DFT results

crystal	symmetry	observed	functional	B_0 [GPa]
Ag (elemental silver)	-	bulk modulus 103.8 GPa (300 K, adiabatic)	GFN1-xTB (tight binding)	112
metacinnabar (mercuric sulfide)	-	HgS (cinnabar, P3121): bulk modulus 19.4 GPa (diamond-anvil powder XRD)	DFT (PBE)	51
YB6 (yttrium hexaboride)	Pm-3m	bulk modulus 165.9 GPa (cubic CaB6-type, 300 K, synchrotron X-ray diffraction in diamond anvil cell)	optB88-vdW	172
In3Ga3P2As4	Cm	-	PET-OMat-S (machine-learned potential)	55